[HSE06@PBE] tetragonal K2PtBr6 [P4/mnc, No. 128], +2.25% biaxial strain in the (001) plane: calculated min. direct gap = 2.300 eV
[HSE06] trigonal LaAgSeSO8 [P3m1, No. 156]: calculated min. direct gap = 4.963 eV
[HSE06] rhombohedral HgZn3Se2Te2 [R3m, No. 160]: calculated min. direct gap = 0.459 eV
[GLLB-SC] alpha-cristobalite GeO2 [P41212, No. 92]: calculated min. direct gap = 6.327 eV [expt.: GeO2 (rutile, P42/mnm): band gap = 4.68 eV (10 K, optical absorption)]
[GW (G0W0 from r2SCAN)] monoclinic ordered GeSe0.5Te0.5 [Cm, No. 8], +3% biaxial strain in the (001) plane, other dimensions held: calculated min. direct gap = 1.046 eV
[DD-RSH-CAM] tetragonal ZrTiNi2Si2 [P-4m2, No. 115]: calculated min. direct gap = 0.595 eV
[GW (G0W0 from PBE)] monoclinic YSc2InN4 [P2/m, No. 10]: calculated min. direct gap = 1.528 eV
[HSE03] monoclinic CuAs3O8 [C2/m, No. 12]: calculated min. direct gap = 0.721 eV